Computed values

1. SnHfSe2Te2 (space group No. 164): optB88-vdW volume 29.6 Å³ per atom
2. Ag3RbTe2 (space group No. 164), -0.8% biaxial strain parallel to (0001): GGA-PBEsol volume 34.2 Å³ per atom; vs measured: unstrained Ag3RbTe2 (C2/m): volume 28.47 Å³/atom (diffraction)
3. AlPS4 (space group No. 82), -3% biaxial strain parallel to (001): PBEsol on HSE06 bands+SOC electron mobility at 300 K (mean over directions) 34.58 cm²/(V s), electron mobility at 300 K (in the strained plane, on average) 25.89 cm²/(V s), electron mobility at 300 K (normal to the strained plane) 51.95 cm²/(V s), hole mobility at 300 K (mean over directions) 19.44 cm²/(V s), hole mobility at 300 K (in the strained plane, on average) 17.71 cm²/(V s), hole mobility at 300 K (normal to the strained plane) 22.89 cm²/(V s)
4. AlCdRbBr6 (space group No. 149): PET-OMAD-S (machine-learned potential) volume 34.0 Å³ per atom
5. MgBa2Sb2 (space group No. 36): DD-r2SCANH computed smallest direct gap 1.792 eV
6. WTi2C2 (space group No. 8): TM density of states within about 0.4 eV of the Fermi level 0.318 states/eV per atom
7. CdSn4S3Se2 (space group No. 107): r²SCAN computed band gap 0.00 eV
8. GaTi6C (space group No. 148): LDA (remark: doubtful: it includes the strain energy of another functional's geometry) formation energy -0.36 eV per atom
9. Cu3Si2 (space group R-3m), +3.38% shear strain between [0001] and [1-100]: vdW-DF2 computed band gap 0.00 eV
10. Rb2Cd2F4BrCl (space group I4mm): r2SCAN+D4 highest zone-centre vibration of the computed cell 429.7 cm⁻¹
11. Cu3PtSr2 (space group No. 166): MACE-MPA-0 (machine-learned potential) elastic constant C44 25.41 GPa, Poisson's ratio (Hill average) 0.331, longitudinal speed of sound in a polycrystal 3.474 km/s, transverse speed of sound in a polycrystal 1.746 km/s, elastic Debye temperature 217.0 K
12. cubic CaZrF6 (space group Fm-3m), +2.4% biaxial strain in the (001) plane, other dimensions held: HSE06+BSE binding energy of the lowest direct exciton 3.720 eV, energy of the lowest bright exciton 6.299 eV, refractive index at 589 nm with excitons 1.458
13. RuCs2Br2Cl4 (space group No. 139): vdW-DF2 density of states within about 0.4 eV of the Fermi level 0.466 states/eV per atom, spin polarisation near the Fermi level -92.35 %, highest zone-centre vibration of the computed cell 277.7 cm⁻¹, largest spin moment on one atom 1.440 μB
14. Kr (space group No. 194), under 3 GPa: LDA lowest optical phonon at the zone centre (negative if imaginary) 49.85 cm⁻¹
15. Au2BaSiSe2Te2 (space group No. 5): r²SCAN hole mass (harmonic mean over directions) 0.533 m_e
16. La3Te2S (space group No. 164), under 4 GPa: r²SCAN phonon-limited resistivity at 300 K 36.6 μΩ cm
17. In3TlF4 (space group No. 107): rVV10 hole mass (harmonic mean over directions) 1.620 m_e, highest zone-centre vibration of the computed cell 249.4 cm⁻¹
18. Rh3In4 (space group Cmmm): PET-OMAD-S (machine-learned potential) volume 18.1 Å³ per atom
19. Mo2BGe (space group No. 194): GGA-PBEsol volume 13.3 Å³ per atom
20. NbLi3O4 (space group No. 139), under 9 GPa: HSE06 computed smallest direct gap 2.727 eV
21. Rb2SF4Cl2 (space group No. 87): HSE06 formation energy -1.73 eV per atom
22. AlGaBa2 (space group No. 160): GGA-PBEsol (remark: without LO-TO splitting) highest zone-center phonon 297 cm⁻¹
23. Ga5CuY (space group No. 123): LDA (remark: doubtful: it includes the strain energy of another functional's geometry) formation energy -0.37 eV per atom
24. PbBaI (space group No. 166): r2SCAN+rVV10 computed band gap 0.00 eV